Calculated properties

HSE06@PBE predicts that ordered Ga₁.₅Al₀.₅O₃ (Cm, No. 8) (-1% [010] uniaxial strain) has a theoretical direct gap Eg,dir of 4.704 eV. Experimentally, Ga1.5Al0.5O3 (alloy, monoclinic beta, C2/m) has a band gap of 5.15 eV (film, XPS energy loss onset).
HSE06@PBE gives ordered Hf₀.₂₅Zr₀.₇₅O₂ (C222, No. 21) (under biaxial strain of -1.5% in the (100) plane) a theoretical direct gap Eg,dir of 6.003 eV.
rVV10 predicts that ZrSn₄Se₁₀ (P3̄m1, No. 164) has a theoretical direct gap Eg,dir of 0.701 eV.
B3LYP predicts that Ti₂PbBaO₆ (Fm3̄m, No. 225) has a theoretical direct gap Eg,dir of 3.710 eV.
PBE+D3 predicts that SnPbO₂ (P4mm, No. 99) (-2% [001] uniaxial strain) has a theoretical direct gap Eg,dir of 1.768 eV.
PBE0 predicts that Ti₃SnPb₂O₉ (P4/mmm, No. 123) has a theoretical direct gap Eg,dir of 3.124 eV.
HSE06@PBE predicts that wurtzite LiF (P63mc) (at 6 GPa) has a theoretical direct gap Eg,dir of 10.32 eV. Experiment gives LiF (Fm-3m) at ambient pressure a band gap of 14.2 eV.
HSEsol predicts that BZrN₂Cl (I4̄m2, No. 119) has a theoretical direct gap Eg,dir of 4.062 eV.
r2SCAN+rVV10 gives AlP (P6₃/mmc, No. 194) a theoretical direct gap Eg,dir of 1.493 eV. In experiments on AlP (F-43m), the smallest direct gap is 3.6 eV (298 K, at zone centre).
B3PW91 predicts that 1T-HfSe₂ (P3̄m1, No. 164) (+1.6% (0001) biaxial strain, out-of-plane dimension fixed) has a theoretical direct gap Eg,dir of 2.552 eV. As measured, unstrained HfSe2 (1T, P-3m1) has a smallest direct gap of 2.02 eV (reflectivity).
HSEsol gives ZnGaInO₄ (R3m, No. 160) a theoretical direct gap Eg,dir of 2.684 eV. In the lab, ZnGaInO4 (R-3m) shows a band gap of 3.27 eV (powder, optical gap).
r2SCAN predicts that Hg2Zn2S3Se (P3m1) has a theoretical direct gap Eg,dir of 0.595 eV.
PBE gives ordered CdSe₀.₄Te₀.₆ (I4̄m2, No. 119) (under 4 GPa pressure) a theoretical direct gap Eg,dir of 0.641 eV.
GW (G₀W₀@LDA) gives hexagonal GaP (+0.8% [112̄0] uniaxial strain) a theoretical direct gap Eg,dir of 2.006 eV. In experiments on GaP (P63mc), the band gap is 2.19 eV (nanostructure, film, 10 K, photoluminescence excitation).
PBE gives Zr3TiO8 (I-42m) (+2% biaxial strain in the (001) plane, other dimensions held) a theoretical direct gap Eg,dir of 3.309 eV.
HSE06@PBE gives HfSi₂N₄ (Pm, No. 6) a theoretical direct gap Eg,dir of 3.794 eV.
HSE06@PBE gives GeSi₂N₄ (Pm, No. 6) (-3% [001] uniaxial strain) a theoretical direct gap Eg,dir of 5.010 eV.
HSE06@PBE gives a sheet of La₂GeBr₂ (biaxial strain ε∥ = +2.4%) a theoretical direct gap Eg,dir of 1.094 eV.
PW91 gives InGaN2 (Pmn21) (+2% uniaxial strain along [010], other dimensions held) a theoretical direct gap Eg,dir of 0.216 eV. As measured, In0.5Ga0.5N (alloy, wurtzite, P63mc) has a band gap of 1.75 eV (film, 295 K, optical absorption).
r2SCAN predicts that In3PAsSb (Cm) (remark: doubtful: the gap is so narrow that the bands may be crossed or inverted) has a theoretical direct gap Eg,dir of 0.073 eV.
GFN1-xTB (tight binding) gives ordered W₀.₂₅Mo₀.₇₅SSe (P3m1, No. 156) (remark: doubtful: it relaxed to a cell whose proportions differ from the given one's by over 8%) a theoretical direct gap Eg,dir of 0.930 eV.
HSEsol gives ScCuO₂ (P6₃/mmc, No. 194) (in the CuInO₂ lattice) a theoretical direct gap Eg,dir of 3.837 eV. When unstrained ScCuO2 (3-layer polytype, R-3m) is measured, the optical gap is 3.88 eV (powder, UV-vis absorption spectra).
GLLB-SC predicts that TaScCl₈ (P2, No. 3) ([010], [100] shear strain component = +6.75%) has a theoretical direct gap Eg,dir of 3.895 eV.
HSE06@PBE predicts that alpha-Al₂S₃ (P6₁, No. 169) (under biaxial strain of +2% in the (0001) plane) has a theoretical direct gap Eg,dir of 4.292 eV. As measured, unstrained Al2S3 (α, P61) has a band gap of 4.1 eV (300 K).
SCAN gives 39R-SiC (R3m) (+3% biaxial strain in the (11-20) plane, other dimensions held) a theoretical direct gap Eg,dir of 3.231 eV. In experiments on unstrained SiC (cubic, F-43m), the smallest direct gap is 6.0 eV (300 K).
LDA gives PtHfS₄ (P2/m, No. 10) (in the HfPtSe₄ lattice) a theoretical direct gap Eg,dir of 0.951 eV.
GW (G₀W₀@PBE) gives AlN (P6₃/mmc, No. 194) (+0.75% [112̄0] uniaxial strain) a theoretical direct gap Eg,dir of 6.639 eV. When AlN (F-43m) is measured, the smallest direct gap is 5.93 eV (film, spectroscopic ellipsometry).
GW (G₀W₀@PBE) gives cubic HfSrO₃ (under 2 GPa pressure) a theoretical direct gap Eg,dir of 5.839 eV. As measured, HfSrO3 (Pnma) has a band gap of 6.1 eV (film, spectroscopic ellipsometry).
r2SCAN gives Ti₂PbSrO₆ (Pmm2, No. 25) a theoretical direct gap Eg,dir of 2.617 eV.
revPBE+D3(BJ) gives ordered Ga₀.₅Al₀.₅Sb (R3m, No. 160) a theoretical direct gap Eg,dir of 0.220 eV.
HSE06@PBE predicts that ordered Sr₀.₅Ba₀.₅ZrO₃ (Pmm2, No. 25) has a theoretical direct gap Eg,dir of 5.401 eV.
HSE06@PBE gives InGaS2 (R3m) a theoretical direct gap Eg,dir of 1.626 eV.